Simulation summary

[DFT-PBEsol] NbFeCoSi (F-43m): lowest zone-center optical phonon frequency (negative if imaginary) = 210.2 1/cm
[SevenNet-0 (machine-learned potential)] zinc diphosphide (Pna21): incompressibility = 47 GPa; vs experiment: ZnP2 (P43212): bulk modulus = 63.6 GPa (by ultrasound, on a single crystal)
[DFT-r2SCAN] Ir5CuAl4 (P4/mmm): phonon-limited in-plane resistivity ρab at 300 K = 4.994 μΩ-cm, phonon resistivity ρph parallel to c at T = 300 K = 14.81 μΩ-cm, EPC constant λ = 0.209, electron mean free path at 300 K = 41.20 nm
[B3LYP+SOC] arsenopyrite-type iridium dinitride, uniaxially strained by +0.75% along [100]: lowest zone-center optical phonon frequency (negative if imaginary) = 173.5 1/cm
[DFT-r2SCAN] Cu2HgSnS4 (I-42m), +1.5% biaxial strain in the (001) plane: unit-cell edge length a = 5.671 Å, unit-cell edge length c = 10.71 Å, density = 5.541 g/cm³, nearest-neighbor distance averaged over all atoms = 2.367 Å, shortest center-to-vertex distance in the S coordination polyhedron = 2.318 Å, largest S–ligand distance in the first coordination shell = 2.582 Å; vs experiment: unstrained Cu2HgSnS4 (tetragonal, I-42m): a = 5.58 Å, density = 5.66 g/cm³ (from X-ray cell)
[DFT-PBEsol] MgLaAu2Zn2 (P-3m1) (remark: without LO-TO splitting): top zone-centre optical mode = 217 1/cm
[DFT-r2SCAN] MoTaNb2C2 (P3m1): phonon-limited in-plane resistivity ρab at 300 K = 23.44 μΩ-cm, phonon resistivity ρph parallel to c at T = 300 K = 20.42 μΩ-cm, EPC constant λ = 0.355, electron mean free path at 300 K = 8.303 nm
[DFT-HSE06] PdGa2S4 (C2/m), on the lattice of FeGa2S4: N(E) within ~0.2 eV of EF = 0.380 states/eV per atom
[optB88-vdW] Si3C2Sn (Cm): N(E) within ~0.4 eV of EF = 0.090 states/eV per atom
[DFT-r2SCAN] Ni2In3 (P-3m1), +1.6% uniaxial strain along [11-20], other dimensions held: calculated band gap = 0.00 eV
[MGGAC] Pb4S2SeTe (Cm): effective mass of electrons = 0.47 m_e
[DFT-PBEsol] CdZn3SSe3 (P3m1) (remark: doubtful): average high-frequency dielectric constant = 7.179, zero-frequency electronic refractive index (directional average) = 2.679
[DFT-r2SCAN] SrClBr (R-3m): lowest zone-center optical phonon frequency (negative if imaginary) = 60.60 1/cm, average high-frequency dielectric constant = 2.931, zero-frequency electronic refractive index (directional average) = 1.712, double refraction (ne − no) = 0.000
[vdW-DF-cx] BaPt2Zn4 (I4/mmm): calculated band gap = 0.00 eV
[PET-MAD-S 1.6 (machine-learned potential)] InGaAl2P4 (P-4m2): average volume per atom = 21.7 A^3/atom
[DFT-HSE06] In2Al2NP3 (Pmm2), uniaxially strained by +1.5% along [010]: largest P–ligand distance in the first coordination shell = 2.521 Å, mean transverse normal strain = -0.417 %
[rVV10] montroydite (mercury monoxide), biaxial ε∥ = -1%, (001) plane: lowest zone-center optical phonon frequency (negative if imaginary) = 35.74 1/cm
[rVV10] KZnCl3 (Cmc21): density = 2.411 g/cm³, nearest-neighbor distance averaged over all atoms = 2.434 Å, unit-cell edge length a = 3.963 Å, cell parameter along the b axis = 20.38 Å, unit-cell edge length c = 7.191 Å, average distance from the K site to its 5 nearest neighbors = 3.045 Å
[DFT-PBEsol] YFe2Zn (R3m): incompressibility = 104 GPa
[DFT (LDA)] RbCuS (P63/mmc): lowest zone-center optical phonon frequency (negative if imaginary) = 67.20 1/cm
[BEEF-vdW] Ti5Ir (P4/mmm): E_form = -0.31 eV atom⁻¹
[DFT-PBEsol] Zr2Pt2GaSb (I-42d), uniaxially strained by +2.4% along [110] (remark: doubtful): static εr = 22.0
[DFT-PBEsol] AgCu2SbSe4 (I-42m) (remark: without LO-TO splitting): top zone-centre optical mode = 208 1/cm
[DFT-HSE06] Mg6SeTe5 (R3): lowest zone-center optical phonon frequency (negative if imaginary) = 43.60 1/cm
[DFT-r2SCAN] InAl5AsSb5 (P3m1): lowest zone-center optical phonon frequency (negative if imaginary) = 32.32 1/cm
[LC-ωPBE] NaLi2MoF6 (R-3), +1.5% uniaxial strain along [0001]: average volume per atom = 12.3 A^3/atom
[PET-OMAD-S (machine-learned potential)] AuSnAs (P3m1): C44 = 46.71 GPa, ν (Hill average) = 0.372, polycrystalline P-wave velocity = 3.249 km s⁻¹, transverse wave speed cT in a polycrystalline solid = 1.465 km s⁻¹, Debye temperature (elastic) = 177.3 K
[rMGGAC] K2MgCdAs2 (P-4m2): effective mass of electrons = 0.19 m_e
[DFT-HSE06] Sc4Ti2MgZnN2 (I4/mmm): N(E) within ~0.2 eV of EF = 0.368 states/eV per atom
[rVV10] Sc3InO4Cl2Br2 (Fmm2): effective mass of electrons = 0.66 m_e
[SevenNet-0 (machine-learned potential)] YRhF6 (R-3): average volume per atom = 15.6 A^3/atom
[DFT (LDA)] Ti2Sn3S7Se3 (P3m1), +1.5% uniaxial strain along [11-20] (remark: doubtful: the cells may differ in a second way, such as a distortion that only some of them made, so their differences needn't come from the stated change): calculated band gap = 0.17 eV